DFT results

matlockite-type BaClF in P4/nmm, #129 | RPBE | second-order elastic constant C$_{33}$ 45.4 GPa | second-order elastic constant C$_{44}$ 14.9 GPa | second-order elastic constant C$_{66}$ 15.9 GPa; vs experiment: C33 65.6 GPa (sound velocities), C44 20.4 GPa (sound velocities), C66 23.8 GPa (sound velocities)
matlockite-type PbBrF | r2SCAN+D4 | second-order elastic constant C$_{33}$ 41.9 GPa | second-order elastic constant C$_{44}$ 21.6 GPa | second-order elastic constant C$_{66}$ 31.0 GPa
otavite (CdCO$_3$) in R$\bar{3}$c, #167 | r2SCAN0 | second-order elastic constant C$_{33}$ 113 GPa | second-order elastic constant C$_{44}$ 38.6 GPa | second-order elastic constant C$_{66}$ 49.8 GPa
antifluorite Mg2Ge in Fm-3m | vdW-DF3-opt2 | second-order elastic constant C$_{33}$ 112 GPa | second-order elastic constant C$_{44}$ 43.8 GPa | second-order elastic constant C$_{66}$ 43.8 GPa; vs experiment: C44 47 GPa (single crystal, 298 K, adiabatic)
Cr$_2$FeO$_4$ in Fd$\bar{3}$m, #227 | DFT-PBEsol | second-order elastic constant C$_{33}$ 261 GPa | second-order elastic constant C$_{44}$ 68.1 GPa | second-order elastic constant C$_{66}$ 68.1 GPa; vs experiment: C44 116.7 GPa (chromite, single crystal, 298 K)
Au | revTPSS | second-order elastic constant C$_{33}$ 199 GPa | second-order elastic constant C$_{44}$ 45.7 GPa | second-order elastic constant C$_{66}$ 45.7 GPa; vs experiment: C44 42 GPa (cubic, single crystal, 296.5 K)
rhombohedral Bi in R-3m | vdW-DF2 | second-order elastic constant C$_{33}$ 19.4 GPa | second-order elastic constant C$_{44}$ 6.5 GPa | second-order elastic constant C$_{66}$ 17.9 GPa; vs experiment: C33 38.1 GPa (single crystal, 301 K, adiabatic), C44 11.23 GPa (single crystal, 298 K, adiabatic), C66 19.41 GPa (290 K, ultrasonic pulse echo)
Si | r2SCAN0 | second-order elastic constant C$_{33}$ 178 GPa | second-order elastic constant C$_{44}$ 85.9 GPa | second-order elastic constant C$_{66}$ 85.9 GPa; vs experiment: C33 165.7 GPa (single crystal, literature standard; sample axes, axes 1 and 2 not cube axes), C44 79.6 GPa (cubic, single crystal, 298 K)
rhombohedral AlPrO$_3$ | PBE0 | second-order elastic constant C$_{33}$ 428 GPa | second-order elastic constant C$_{44}$ 128 GPa | second-order elastic constant C$_{66}$ 116 GPa
Ag | MS2 | second-order elastic constant C$_{33}$ 144 GPa | second-order elastic constant C$_{44}$ 55.3 GPa | second-order elastic constant C$_{66}$ 55.3 GPa; vs experiment: C44 46.1 GPa
NaCl | MS2 | second-order elastic constant C$_{33}$ 60.9 GPa | second-order elastic constant C$_{44}$ 14.6 GPa | second-order elastic constant C$_{66}$ 14.6 GPa; vs experiment: C44 12.7 GPa (295 K), C66 12.8 GPa (single crystal)
AlO(OH) in Pmn21 | AM05 | second-order elastic constant C$_{33}$ 361 GPa | second-order elastic constant C$_{44}$ 180 GPa | second-order elastic constant C$_{66}$ 131 GPa
δ′-Al$_3$Li in Pm$\bar{3}$m, #221 | r2SCANh | second-order elastic constant C$_{33}$ 152 GPa | second-order elastic constant C$_{44}$ 41.4 GPa | second-order elastic constant C$_{66}$ 41.4 GPa
chalcopyrite ZnSnP2 in I-42d | BLYP | second-order elastic constant C$_{33}$ 89.4 GPa | second-order elastic constant C$_{44}$ 46.9 GPa | second-order elastic constant C$_{66}$ 46.6 GPa
Ru$_3$Ba$_4$O$_{10}$ in Cmce, #64 | r2SCAN+D4 | second-order elastic constant C$_{33}$ 166 GPa | second-order elastic constant C$_{44}$ 52.2 GPa | second-order elastic constant C$_{66}$ 45.2 GPa
L12-ordered Pt$_3$Co | DFT-PBE | second-order elastic constant C$_{33}$ 322 GPa | second-order elastic constant C$_{44}$ 111 GPa | second-order elastic constant C$_{66}$ 111 GPa; vs experiment: C44 102 GPa (L12 ordered (Cu3Au type), single crystal, 300 K, inelastic neutron scattering)